crystal; symmetry; system; theory; calculated E_gap [eV]; measured
Al3P2As; #156; -1.2% (0001) biaxial strain; HSE06@PBE; 1.91; -
V2AlO4; Fd-3m; +6.75% shear strain between [110] and [001]; DFT (LDA); 0.00; -
ordered Na0.5Li0.5Cl; #38; -; HSE06@PBE; 6.29; -
Zn4GeSiO8; #82; [001]–[100] shear strain: +2.4%; HSE06@PBE; 4.22; -
NiCo5Pd2; P3m1; -; WC; 0.00; -
ordered PbS0.5Se0.5; #25; -; GW (G0W0 from PBE); 0.91; PbS0.5Se0.5 (alloy, Fm-3m): band gap = 0.33 eV (300 K)
PtNiSi2; #6; [100]–[010] shear strain: +3%; DFT (r2SCAN); 0.00; -
YSc3In3N7; #160; -; WC; 0.99; -
Cu2GaAlO4; #164; -; GW (G0W0 from PBE); 2.59; CuAl0.5Ga0.5O2 (alloy, R-3m): band gap = 2.84 eV (optical absorption)
ordered Mg0.5Zn0.5O; #156; +1% (10-10) biaxial strain; HSE06@PBE; 3.38; Mg0.5Zn0.5O (alloy, P63mc): band gap = 4.5 eV (film)
ordered Ta0.5Nb0.5P; #44; +3% (001) biaxial strain; rev-vdW-DF2; 0.00; -
ZrTa2Nb3N6; C2/m; at 4 GPa; DFT-PBE; 0.00; -